Computed values

O3 W1 [P6<sub>3</sub>22, hexagonal] / PBEsol / volume per atom: 12 Å³ per atom; vs experiment: O3 W1 (P21/c): volume = 13.24 Å³/atom (diffraction)